When AuBiOSe (P21, monoclinic) is calculated with HSE06, the calculated largest gap near EF is 1.550 eV and the calculated energy gap between occupied and unoccupied states is 1.550 eV. When Ir substituting for Sn in Cu2ZnSnS4 (I-4) (1 in 4) is calculated with DD-RSH-CAM (remark: doubtful: the run may have ended in a false, metastable or unconverged electronic or spin state), the calculated largest gap near EF is 0.283 eV and the calculated energy gap between occupied and unoccupied states is 0.000 eV. We ran r²SCAN on Nb_In in 3R-CuInO2 (14.3% Nb) (remark: doubtful: the moment doesn't fit the electron count, so bands are partly filled on this k-mesh) and found that its calculated largest gap near EF is 0.732 eV and its calculated energy gap between occupied and unoccupied states is 0.000 eV. When VP2O7 (P21) is calculated with HSE06 (remark: doubtful), the calculated largest gap near EF is 2.789 eV. When Se_Te in Cd3HgTe4 (I-42m, tetragonal) (1 in 16) is calculated with DD-RSH-CAM, the calculated largest gap near EF is 1.238 eV and the calculated energy gap between occupied and unoccupied states is 1.238 eV. Measurements on Cd0.75Hg0.25Te (alloy, F-43m) find an optical gap of 1.15 eV (film, electrodeposited as x = 0.72, annealed at 300 C with Hg loss, optical absorption). When Cu_Ag in AgNCO (Cmcm, orthorhombic) (12.5% Cu) is calculated with optB88-vdW, the calculated largest gap near EF is 2.091 eV and the calculated energy gap between occupied and unoccupied states is 2.091 eV. In experiments on undoped AgNCO (Cmcm), the optical gap is 4.0 eV (optical). When Ge_O in 2H-ScCuO2 (P63/mmc, hexagonal) (1 in 16) is calculated with HSE06, the calculated largest gap near EF is 1.289 eV and the calculated energy gap between occupied and unoccupied states is 0.324 eV. When undoped ScCuO2 (phase not stated) is measured, the optical gap is 3.3 eV. When Bi_Se (3-fold site) in Ga2Se3 (I41md, tetragonal) (1 in 24) is calculated with PBEsol, the calculated largest gap near EF is 0.950 eV and the calculated energy gap between occupied and unoccupied states is 0.000 eV. Measurements on undoped Ga2Se3 (β, Cc) find a band gap of 2.04 eV (77 K, indirect, electroabsorption). We ran HSE06 on Zn_Si in Lu2SiO5 (P21/c, monoclinic) (1 in 4) and found that its calculated largest gap near EF is 4.127 eV, its calculated energy gap between occupied and unoccupied states is 0.722 eV, its total magnetization of the cell is 2 μ_B and its largest atomic spin magnetic moment is 0.612 μ_B. As measured, undoped Lu2SiO5 (C2/c) has an optical gap of 6.6 eV (8 K). We ran HSE06 on Sc3InAl2N6 (P2/m, monoclinic) and found that its calculated largest gap near EF is 2.011 eV and its calculated energy gap between occupied and unoccupied states is 2.011 eV. We ran HSE06 on Nb2Si25C27 (Imm2, orthorhombic) (close pair) and found that its calculated largest gap near EF is 1.609 eV and its calculated energy gap between occupied and unoccupied states is 0.640 eV. When Ge substituting for Sb in Cs2LiSb (Cmcm) (1 in 8) is calculated with DD-r2SCANH, the calculated largest gap near EF is 1.410 eV, the calculated energy gap between occupied and unoccupied states is 1.410 eV, the total magnetization of the cell is 1 μ_B and the largest atomic spin magnetic moment is 0.250 μ_B.